NdPtSn (Pnma) / GGA-PBE / energy of formation -1.03 eV per atom
α-copper indium diselenide / HSE / calculated band gap 0.78 eV [measured: band gap 1.02 eV (chalcopyrite, 300 K)]
orthorhombic MnFe2P6 (Pnnm, orthorhombic) / GGA-PBE / energy of formation -0.53 eV per atom
sanguite (KCuCl3) (P21/c) / r²SCAN / volume 24.2 Å³ per atom [measured: volume 24.06 Å³/atom (diffraction)]
Fe4(OH)3Cl5 (P1) / r²SCAN / net moment 0.00 μB per atom
Sr3BeSiP4 (C2) / HSE / calculated least direct gap 1.77 eV
orthorhombic BaCaPb (Pnma, orthorhombic) / r²SCAN / energy of formation -0.78 eV per atom
trigonal SrMgCdP2 (P3m1, trigonal) / r²SCANh / volume 23.5 Å³ per atom
rhombohedral tellurium trioxide (TeO3) (R-3c, rhombohedral) / HSE / calculated least direct gap 3.11 eV
hexagonal HfNiGa (P6_3/mmc, hexagonal), spin-unpolarized / r²SCAN / bulk modulus 155 GPa
hexagonal BaAuSb (P6_3/mmc, hexagonal) / r²SCAN / Bader charge of Au -0.81 e
2H-cesium nickel fluoride / r²SCAN+U+rVV10 / density 4.86 g/cm³ / energy above competing phases 17 meV/atom
Ca8Sc2Pd30Ge5 (R-3m) / r²SCAN / volume 17.8 Å³ per atom
tetragonal Sr3V4O12 (P4/mmm, tetragonal) / r²SCAN / calculated band gap 0.00 eV
triclinic Ba2CrF6 (P-1, triclinic) / r²SCAN+U / energy of formation -3.70 eV per atom
tetragonal CsTiF4 (P4/mmm, tetragonal) / GGA-PBE / calculated band gap 0.00 eV